Computed values

At the PBE level, scandium orthotantalate in Cmmm shows an a-axis length of 6.720 angstrom, a cell parameter along the b axis of 6.940 angstrom, a lattice parameter c of 3.137 angstrom, a calculated density of 6.580 g cm⁻³ and a mean nearest-neighbour (NN) spacing of 2.013 angstrom. At the LDA level, a free-standing 2D crystal of ScSbSeTe2 (biaxial in-plane strain ε = +4%) shows a strain energy of 22.57 meV per atom and an avg. in-plane σ2D (tension > 0) of 3.054 N/m. At the Tersoff (force field) level, ordered Ge0.25Si0.75 in R3m ((0001) biaxial strain, ε = +1.5%) (remark: without LO-TO splitting) shows a highest Γ-point phonon frequency of 503 1/cm. When Ge0.25Si0.75 (diamond-type random alloy, Fd-3m) is measured, the highest zone-centre phonon is 502 cm⁻¹ (film, 300 K, Raman scattering). According to r²SCAN, TiV3O8 in P2/m (at 15 GPa) has a longest O–X distance (X = first-shell neighbor) of 1.949 angstrom and a (V − V0)/V0 of -5.722 %. At the PBE level, Mg6ZnS7 (magnesium zinc sulfide) in R-3m (+1.5% axial strain along [0001] at fixed cross-section) shows a mean nearest-neighbour (NN) spacing of 2.612 angstrom, a shortest Mg–neighbor distance in the first coordination shell of 2.620 angstrom and a longest Mg–X distance (X = first-shell neighbor) of 2.630 angstrom. At the PBE+D3(BJ) level, WMoS2Se2 in P-6m2 (+0.5% uniaxial deformation along [1-100]) shows an a-axis length of 3.224 angstrom, a lattice parameter c of 12.39 angstrom, a calculated density of 7.495 g cm⁻³, a mean nearest-neighbour (NN) spacing of 2.469 angstrom, a shortest Mo–neighbor distance in the first coordination shell of 2.414 angstrom and a longest Mo–X distance (X = first-shell neighbor) of 2.419 angstrom. According to PET-OMat-S (machine-learned potential), Ta2Nb2CrWN6 in P-6 has a ΔEf of -0.77 eV per atom. According to rSCAN, intermetallic CaAl2 in P6/mmm (starting from the P-3m1 structure) (remark: doubtful: it includes the strain energy of another functional's geometry) has a ΔEf of -0.31 eV per atom. In the lab, CaAl2 (Fd-3m) shows a formation enthalpy of -100 kJ/mol.